DFT results

Experimentally, PbSe (Fm-3m) has a density of 8.26 g/cm³ (rock salt) and a = 6.124 Å. rock-salt PbSe (Fm-3m) (started as rocksalt) was studied in r2SCAN+rVV10, where its density ρ equals 8.210 g/cm3, its mean nearest-neighbour distance equals 3.070 Å, its length of lattice vector a equals 6.140 Å and its smallest separation between any lead atom and another atom equals 3.070 Å.
Experimentally, ScCs3Cl6 (Fm-3m) has a = 11.127 Å (293 K, diffraction). ScCs3Cl6 (Fm-3m) was studied in r2SCAN, where its density ρ equals 2.917 g/cm3, its mean nearest-neighbour distance equals 2.876 Å, its length of lattice vector a equals 11.43 Å and its average distance from the Cs site to its first coordination shell equals 3.893 Å.
SnHf2O6 (Immm) was studied in PBE, where its density ρ equals 9.540 g/cm3, its mean nearest-neighbour distance equals 2.195 Å, its length of lattice vector a equals 3.565 Å, its lattice parameter b equals 5.101 Å, its cell parameter along the c axis equals 10.95 Å and its mean distance d_avg of the 8 nearest atoms from the Sn site equals 2.217 Å.
TaScPb2S6 (Pmma) was studied in PBE, where its density ρ equals 5.986 g/cm3, its mean nearest-neighbour distance equals 2.551 Å, its length of lattice vector a equals 9.535 Å, its lattice parameter b equals 6.952 Å and its cell parameter along the c axis equals 6.970 Å.